Computed values

Q: What does PET-OMAD-S (machine-learned potential) give for cadmium telluride (CdTe)?
A: The mean atomic volume is 34.3 Å3/atom.
Experimentally, it has a volume of 34.01 Å³/atom (diffraction).